Crystal & Symmetry & Functional & Result & observed \\
\hline
monoclinic KIOF$_{4}$ & Cm & r2SCAN meta-GGA & ρ 3.51 g/cm^3; formation energy ΔE$_{cp}$ relative to the most competing phases 23 meV per atom; cohesive energy per atom 3.06 eV/atom & - \\
triclinic Pb$_{2}$NaRbSe$_{3}$ & P1 & HSE06 hybrid DFT & calculated smallest direct band-gap energy E$_{g}$,dir 2.04 eV & - \\
orthorhombic lanthanum iron oxide & - & r2SCAN+U & calculated VBM–CBM gap 2.68 eV & - \\
hexagonal TiLi$_{4}$S$_{4}$ & P6$_{3}$mc & r2SCAN+D4 & net magnetic moment μ 0.00 μB/atom & - \\
orthorhombic ordered In$_{0.5}$Al$_{0.5}$P & Pna2$_{1}$ & DD-r2SCANH with spin-orbit coupling & offset of the lowest direct gap above the band gap computed with DD-r²SCANH 0.00 eV & - \\
CaZr3Se6Cl2 & R-3m & r2SCAN+rVV10 & ρ 4.54 g/cm^3; formation energy ΔE$_{cp}$ relative to the most competing phases 24 meV per atom; cohesive energy per atom 5.11 eV/atom & - \\
orthorhombic InRhEu & Pnma & r2SCAN meta-GGA & net magnetic moment μ 2.32 μB/atom & saturation moment per atom 2.233 μB (4 K, magnetisation at 5.5 T) \\
rhombohedral IrSi$_{3}$As$_{3}$ & R3c & r2SCAN meta-GGA & enthalpy of formation -0.27 eV/atom & - \\
tetragonal WCaLiF$_{8}$ & I$\bar{4}$ & r2SCAN+U & calculated smallest direct band-gap energy E$_{g}$,dir 3.39 eV & - \\
tetragonal AlCdLaS$_{4}$ & I$\bar{4}$ & HSEsol & enthalpy of formation -1.48 eV/atom & - \\
hexagonal Al$_{6}$Cu$_{3}$Ce & P$\bar{6}$m2 & DFT (PBE) & ρ 4.87 g/cm^3; formation energy ΔE$_{cp}$ relative to the most competing phases 55 meV per atom; cohesive energy per atom 3.83 eV/atom; total DOS at the Fermi energy 0.83 per eV per atom & - \\
rhombohedral FeK$_{2}$IO$_{6}$ & R$\bar{3}$m & r2SCAN meta-GGA & enthalpy of formation -1.21 eV/atom & - \\
tetragonal Bi$_{2}$InK & I4/mmm & DFT-LDA & enthalpy of formation -0.19 eV/atom & - \\
orthorhombic In$_{2}$IrLi & Cmcm & r2SCAN meta-GGA & enthalpy of formation -0.26 eV/atom & - \\
NaInF4 & I41/amd & r2SCANh & net magnetic moment μ 0.00 μB/atom & - \\
trigonal Th$_{2}$CF$_{2}$ & P$\bar{3}$m1 & r2SCAN+rVV10 & ρ 10.09 g/cm^3; cohesive energy per atom 6.95 eV/atom; total DOS at the Fermi energy 0.272 per eV per atom & - \\
rhombohedral Ta$_{2}$Ti$_{5}$Be$_{3}$N$_{9}$ & R3m & r2SCAN meta-GGA & ρ 7.27 g/cm^3; cohesive energy per atom 6.53 eV/atom; total DOS at the Fermi energy 0.286 per eV per atom & - \\
cubic PbYb$_{2}$Li & Fm$\bar{3}$m & r2SCAN meta-GGA & net magnetic moment μ 0.00 μB/atom & - \\
monoclinic Pt$_{2}$PdLi$_{4}$O$_{8}$ & C2/m & r2SCAN meta-GGA & atomic volume 10.4 A^3/atom & - \\
orthorhombic WBI$_{2}$Cl$_{4}$ & Pmma & r2SCAN+U+rVV10 & enthalpy of formation -0.78 eV/atom & - \\
tetragonal MnCoLi$_{2}$S$_{4}$ & I$\bar{4}$ & r2SCAN meta-GGA & ρ 2.73 g/cm^3; formation energy ΔE$_{cp}$ relative to the most competing phases 125 meV per atom; cohesive energy per atom 3.77 eV/atom; total DOS at the Fermi energy 0.35 per eV per atom & - \\
tetragonal AlIrLa & P4/nmm & DFT (PBE) & ρ 9.04 g/cm^3; cohesive energy per atom 5.79 eV/atom; total DOS at the Fermi energy 0.81 per eV per atom & - \\
rhombohedral ZnPb$_{2}$TeO$_{6}$ & R$\bar{3}$ & r2SCAN meta-GGA & net magnetic moment μ 0.00 μB/atom & - \\
Sn2OI2 & C2/m & r2SCAN+rVV10 & ρ 4.70 g/cm^3; cohesive energy per atom 3.34 eV/atom & - \\